{"compound": "brucite Mg(OH)2", "space_group": "P-3m1", "method": "RPBE", "remark": "it relaxed far from the starting structure; the highest polar mode's", "TO phonon at Γ [cm⁻¹]": 3792}
{"compound": "Tl4PbTe3", "space_group": "I4/mcm", "system": "on the r2SCAN+rVV10 structure", "method": "HSE", "calculated band gap [eV]": 0.38, "measured": "band gap = 0.19 eV (tetragonal, single crystal, ellipsometry / UV-vis diffuse reflectance)"}
{"compound": "manganese germanium diarsenide", "space_group": "I-42d", "method": "HSE", "calculated band gap [eV]": 1.74}
{"compound": "crednerite CuMnO₂", "method": "r2SCAN0", "elastic constant C33 [GPa]": 427, "elastic constant C44 [GPa]": 26.6, "elastic constant C66 [GPa]": 53.3}
{"compound": "Ba₄Ge₃S₉Cl₂", "space_group": "P6₃", "method": "HSE", "lattice constant a [Å]": 9.936, "lattice constant c [Å]": 12.184, "measured": "a = 9.82, c = 12.054 Å (293 K, diffraction)"}
{"compound": "potassium trihydrogen selenite", "space_group": "Pbcn", "method": "MS2", "lattice constant a [Å]": 16.294, "lattice constant b [Å]": 6.350, "lattice constant c [Å]": 6.400}
{"compound": "gupeiite (triiron silicide)", "method": "optB88-vdW", "energy of formation [eV per atom]": -0.26, "measured": "formation enthalpy = -93.8 kJ/mol (298 K)"}
{"compound": "c-boron monoarsenide", "method": "GGA-PBEsol", "static permittivity": 10.0}